With DFT (PBEsol), we obtain for ilmenite-type magnesium metagermanate in R-3, #148 an atomic volume of 9.8 A^3/atom. In experiments on MgGeO3 (R-3), the volume is 9.67 Å³/atom (diffraction).

With r2SCAN meta-GGA, we obtain for Ta2RuCu in I4/mmm, #139 an atomic volume of 15.2 A^3/atom.

With DFT (PBEsol), we obtain for GeSi3 in P3m1 an atomic volume of 20.6 A^3/atom.

With GFN1-xTB (tight binding), we obtain for InAl2As3 in P3m1 an atomic volume of 23.1 A^3/atom.

With r2SCAN meta-GGA, we obtain for gamma-copper(I) bromide in F-43m, #216 (under an applied pressure of 2 GPa) an atomic volume of 22.1 A^3/atom. In the lab, CuBr (F-43m) at ambient pressure shows a volume of 23.03 Å³/atom (diffraction).

Calculations on TiMo in P2_1/m, #11 with r2SCAN meta-GGA yield an atomic volume of 15.9 A^3/atom.

With SevenNet-0 (machine-learned potential), we obtain for WC-type molybdenum phosphide an atomic volume of 14.6 A^3/atom. When it is measured, the volume is 14.35 Å³/atom (diffraction).

With DFT (PBE), we obtain for zinc-blende aluminum phosphide in F-43m, #216 (uniaxial [001] strain of -2%) an atomic volume of 20.8 A^3/atom.